When ordered Sr<sub>0.5</sub>Ca<sub>0.5</sub>RuO<sub>3</sub> in #123 (at 4 GPa) is calculated with r2SCAN meta-GGA (remark: doubtful), the density of states within about 0.2 eV of the Fermi level is 0.209 states/eV per atom and the largest spin moment on one atom is 1.080 μB. When Mg3Zn2O5 in R-3m is calculated with PBEsol+U, the theoretical smallest direct gap is 3.312 eV. We ran PET-MAD-S 1.6 (machine-learned potential) on Al<sub>2</sub>BN<sub>3</sub> in #119 and found that its volume is 9 Å³/atom. When CIn<sub>2</sub>SV in #187 is calculated with BLYP, the elastic constant C13 is 26.76 GPa, the elastic constant C33 is 108.1 GPa, the elastic constant C44 is 11.70 GPa, the largest spin moment on one atom is 1.158 μB, the Poisson's ratio (Hill average) is 0.343 and the longitudinal speed of sound in a polycrystal is 4.084 km/s. We ran PET-OMat-S+D3(BJ) (machine-learned potential) on BaSr2PAs in P4mm (remark: without LO-TO splitting) and found that its top optical phonon is 261 cm-1. When SSeW in #187 (35% unlike-species pairs, P-6m2 ordering) is calculated with PBE+D3(BJ), the volume is 19 Å³/atom. Experiment gives AlAs (F-43m) a formation enthalpy of -29 kcal/mol. When zinc-blende AlAs in #216 is calculated with DFT (PBE), the energy of formation is -0.5 eV/atom. We ran DFT (PBE) on GaIn2NAs2 in I-4m2 (remark: doubtful) and found that its shear modulus (Hill average) is 32.12 GPa, its Young's modulus (Hill average) is 83.36 GPa, its elastic constant C11 is 120.6 GPa, its elastic constant C12 is 35.51 GPa, its elastic constant C13 is 53.42 GPa and its elastic constant C33 is 92.92 GPa. We ran DFT (PBE) on a sheet of InGaSe2 (remark: doubtful) and found that its electron affinity is 4.4 eV. When LuNbO<sub>8</sub>Si<sub>2</sub> in #119 is calculated with DFT (PBEsol), the elastic constant C13 is 139.9 GPa, the elastic constant C33 is 482.0 GPa, the elastic constant C44 is 99.62 GPa, the Poisson's ratio (Hill average) is 0.297, the longitudinal speed of sound in a polycrystal is 7.822 km/s and the transverse speed of sound in a polycrystal is 4.206 km/s. When CTeZn<sub>3</sub> in #47 is calculated with DFT-LDA, the density of states within about 0.2 eV of the Fermi level is 0.221 states/eV per atom. We ran DFT (PBEsol) on TiSiO4 in F-43m and found that its mean electron mass is 3.72 m_e. We ran MACE-MPA-0+D3(BJ) (machine-learned potential) on Ba<sub>2</sub>O<sub>9</sub>SrTi<sub>3</sub> in #8 (-0.5% isotropic strain within the (001) plane) and found that its energy relative to the unstrained cell is 0.604 meV/atom and its mean in-plane stress, positive in tension is -1.555 GPa. We ran DFT-LDA on Sn4Se5S3 in Cm (-2% biaxial strain in the (010) plane) and found that its theoretical smallest direct gap is 0.341 eV. We ran rev-vdW-DF2 on Sc2Ge2Te5 in P-3m1 (-1.2% biaxial strain in the (0001) plane) and found that its energy relative to the unstrained cell is 2.288 meV/atom and its mean in-plane stress, positive in tension is -1.047 GPa. We ran PBE+U on RbTl2CrO3 in Pnma and found that its energy of formation is -1.3 eV/atom. When a sheet of HfMoZr2Te8 is calculated with AM05, the spin polarisation near the Fermi level is 21.95 % and the largest spin moment on one atom is 0.587 μB. We ran DFT (PBEsol) on C<sub>2</sub>SiTi in #160 (at the lattice parameters of ZrSiC<sub>2</sub>) (remark: doubtful) and found that its mean electronic relative permittivity is 13.56 and its long-wavelength refractive index (mean over directions) is 3.683. We ran DFT (PBEsol) on TiV3O8 in C2/m (+1.5% shear strain between [100] and [010]) and found that its net moment is 0.2 μB/atom. When Co<sub>3</sub>Ge<sub>2</sub>PtSi<sub>2</sub> in #6 (at 3 GPa) is calculated with DFT-LDA, the volume is 13 Å³/atom. When HgGeO3 in R32 (-3% biaxial strain in the (0001) plane) is calculated with PET-MAD-S 1.6 (machine-learned potential), the energy relative to the unstrained cell is 27.85 meV/atom and the mean in-plane stress, positive in tension is -12.74 GPa. When an atomically thin sheet of Se<sub>2</sub>Sn is calculated with DFT (PBE), the theoretical band gap is 0.8 eV. We ran GLLB-SC on SeSiSr<sub>3</sub> in #156 (at 2 GPa) and found that its mean electron mass is 0.45 m_e. We ran DFT (PBE) on Cu<sub>6</sub>S<sub>3</sub>SeTe<sub>2</sub> in #156 and found that its density of states within about 0.4 eV of the Fermi level is 0.755 states/eV per atom. When Ga8P7Sb in Cm (+3% uniaxial strain along [010]) is calculated with HSE06@PBE, the theoretical smallest direct gap is 0.976 eV. We ran SevenNet-0 (machine-learned potential) on Sr2HfTiO6 in P4/mmm (+1% uniaxial strain along [100]) and found that its energy relative to the unstrained cell is 0.977 meV/atom and its uniaxial stress, positive in tension is 2.346 GPa. When Ag<sub>2</sub>NiSn in #216 is calculated with DFT-LDA, the volume is 16 Å³/atom. Measurements on B4Cr (Immm) find a volume of 7.45 Å³/atom (diffraction). When B<sub>4</sub>Cr in #71 is calculated with DFT (PBEsol), the volume is 7 Å³/atom. When Nb<sub>2</sub>O<sub>8</sub>TaTi in #6 (+3.6% isotropic strain within the (010) plane) is calculated with SevenNet-0 (machine-learned potential), the volume is 12 Å³/atom. We ran r2SCAN meta-GGA on an atomically thin sheet of SeSnTe and found that its electron affinity is 5.2 eV. When Cd<sub>3</sub>SeTe<sub>2</sub> in #156 is calculated with DFT (PBEsol), the energy of formation is -0.4 eV/atom. We ran r2SCAN meta-GGA on B<sub>2</sub>NP in #115 and found that its lowest optical phonon at the zone centre (negative if imaginary) is 427.2 cm⁻¹.